B20 ReSi: calculated and measured properties

Volume. Calculations give 13.43 Å³/atom with HSE06, 13.8 Å³/atom with PBE, 13.89 Å³/atom with PET-OMat (a learned potential that was trained on PBE), at its own relaxed structure and not DFT's, 13.71 Å³/atom with optB86b-vdW, 13.72 Å³/atom with rev-vdW-DF2, 13.46 Å³/atom with PBEsol, 14.1 Å³/atom with rVV10, 13.77 Å³/atom with BEEF-vdW, 13.43 Å³/atom with PBE0, 13.26 Å³/atom with LDA, 13.95 Å³/atom with optB88-vdW, 13.55 Å³/atom with r2SCAN, 13.97 Å³/atom with RPBE and 14 Å³/atom with B3LYP. In the lab it is 13.61 Å³/atom (diffraction).

Formation energy. Calculations give -0.261 eV/atom with r2SCAN+rVV10, corrected for spin-orbit coupling, -0.379 eV/atom with PBE0, -0.268 eV/atom with revPBE, -0.265 eV/atom with PET-OMat-S (machine-learned potential), -0.357 eV/atom with PBEsol, -0.285 eV/atom with PBE, -0.364 eV/atom with HSE06, -0.38 eV/atom with PBE+D3, -0.169 eV/atom with optB88-vdW, -0.409 eV/atom with r2SCAN0, -0.254 eV/atom with r2SCAN+SOC, -0.272 eV/atom with BEEF-vdW, with its ensemble's spread, -0.292 eV/atom with r2SCAN and -0.339 eV/atom with LDA. In the lab it is -52.718 kJ/mol, or -0.2732 eV/atom (formation enthalpy) and -52.9 kJ/mol, or -0.274 eV/atom (formation enthalpy, 298 K).

Debye temperature. Calculations give 385 K with r2SCAN, 377.2 K with PET-OMAD-S (machine-learned potential) and 396.7 K with PBEsol. Experiment gives 420 K (FeSi type, calorimetric, extrapolated to 0 K).

Density. Calculations give 13.17 g/cm³ with PBEsol, 13.13 g/cm³ with r2SCAN and 12.89 g/cm³ with PBE. In the lab it is 13.04 g/cm³ (X-ray) and 13.08 g/cm³ (cubic).

Lattice constant a. Calculations give 4.754 Å with HSE06, 4.878 Å with BLYP, 4.797 Å with PBE, 4.832 Å with rVV10, 4.733 Å with LDA, 4.768 Å with r2SCAN, 4.788 Å with rev-vdW-DF2, 4.757 Å with r2SCAN+D4, 4.764 Å with PBEsol, 4.731 Å with revPBE+D3, 4.754 Å with PBE0, 4.811 Å with revPBE, 4.731 Å with HSEsol and 4.759 Å with r2SCAN+rVV10. Measurements give 4.775 Å (powder), 4.774 Å (FeSi type) and 4.774 Å.

Band gap. Calculations give 0.00 eV with HSEsol, 0.00 eV with HSE12s, 0.00 eV with optB88-vdW, 0.00 eV with vdW-DF3-opt2, 0.00 eV with PBE, 0.00 eV with HSE06, 0.00 eV with r2SCAN, 0.00 eV with PBEsol, 0.00 eV with MS1, 0.00 eV with r2SCAN+SOC, 0.00 eV with LAK, 0.00 eV with LDA, 0.00 eV with SCAN and 0.00 eV with r2SCAN+rVV10. Experiment gives 0 eV (FeSi type, a metal, no gap).